DFT results

r2SCAN+rVV10 gives MoSbP (C2/m) a volume of 19 Å³ per atom.
r²SCAN predicts that VFe2B4 (Immm) has a maximum on-site magnetic moment of 2.16 μB, a spontaneous magnetization of 0.00 T, an abs(P(EF)) of 0.00 % and an energy advantage of parallel spin alignment over the best alternative arrangement of -21.7 meV per magnetic atom.
PBEsol gives Ti2Co3CuGa2 (Pn-3m) a maximum on-site magnetic moment of 0.52 μB, a spontaneous magnetization of 0.15 T, an abs(P(EF)) of 30 % and an energy advantage of parallel spin alignment over the best alternative arrangement of 10 meV per magnetic atom.
As measured, Ge3N4 (P31c) has a bulk modulus of 178 GPa (α). r²SCAN gives Ge3N4 (P31c) a bulk modulus B0 of 186 GPa.
r²SCAN predicts that Al2ZrO5 (P-1) has a calculated band-gap energy of 4.6 eV.
r²SCAN gives La3Rh2Sb3 (01-18) (R-3m) a specific surface energy of 0.7 J/m2.
r²SCAN predicts that Sc2Mg3Co3 (P4/mmm) has a maximum on-site magnetic moment of 1.40 μB, a spontaneous magnetization of 0.00 T, an abs(P(EF)) of 0.00 % and an energy advantage of parallel spin alignment over the best alternative arrangement of -33 meV per magnetic atom.
r²SCAN predicts that Ca2NiAg (C2/m) (remark: the magnetic order is undecided) has a maximum on-site magnetic moment of 0.20 μB, a spontaneous magnetization of 0.01 T, an abs(P(EF)) of 13 % and an energy advantage of parallel spin alignment over the best alternative arrangement of 0.0 meV per magnetic atom.
r²SCAN predicts that Mn4TiN4 (P-43m) has a maximum on-site magnetic moment of 3.46 μB, a spontaneous magnetization of 1.11 T and an abs(P(EF)) of 100 %.
r²SCAN predicts that GeRuO3 (Cm) has a calculated density of 7.32 g/cm^3, an E_compound − E_competing phases of 54 meV/atom, an E_coh per atom of 5.13 eV atom⁻¹ and a N(EF) of 0.26 per eV per atom.
r2SCAN+U predicts that Mg3CoFe8O16 (I-42d) has a volume of 11 Å³ per atom.
r²SCAN predicts that Y2(CN2)3 (11-20) (R-3c) has a specific surface energy of 0.7 J/m2.
r2SCANh gives LiSr3OsO6 (R-3c) a volume of 14 Å³ per atom.
Experimentally, NaCuTe (P4/nmm) has a volume of 22.73 Å³/atom (diffraction). r2SCAN+rVV10 predicts that NaCuTe (F-43m) has a volume of 21 Å³ per atom.
r2SCAN+rVV10 predicts that K6Hg3PbSn2 (Cmcm) has a ΔHf of -0.3 eV atom⁻¹.
HSE06 gives SrVO3 (P4mm) a ΔHf of -2.9 eV atom⁻¹.
In the lab, NaNiO2 (C2/m) shows a volume of 9.98 Å³/atom (diffraction). HSE06 predicts that NaNiO2 (P3121) has a volume of 13 Å³ per atom.
HSE06 predicts that Be23Si5N22 (Pm) has a calculated minimum direct band gap of 4.09 eV.
r2SCAN0 gives CsPO3 (C2221) a calculated minimum direct band gap of 8.20 eV, a calculated density of 3.68 g/cm^3 and an E_compound − E_competing phases of 22 meV/atom.
r2SCAN+U predicts that Fe2MoO6 (C2) has a shear modulus μ of 14 GPa and a tensile modulus of 37 GPa.
r2SCAN+U gives Bi17W3O33 (P1) a calculated density of 9.01 g/cm^3 and an E_compound − E_competing phases of 53 meV/atom.
r²SCAN gives OsGaAl (Fdd2) a calculated band-gap energy of 0.8 eV.
HSE06 gives MnS (P63/mmc) a calculated minimum direct band gap of 2.88 eV.
HSE06 predicts that FeN (F-43m) has a calculated band-gap energy of 1.4 eV.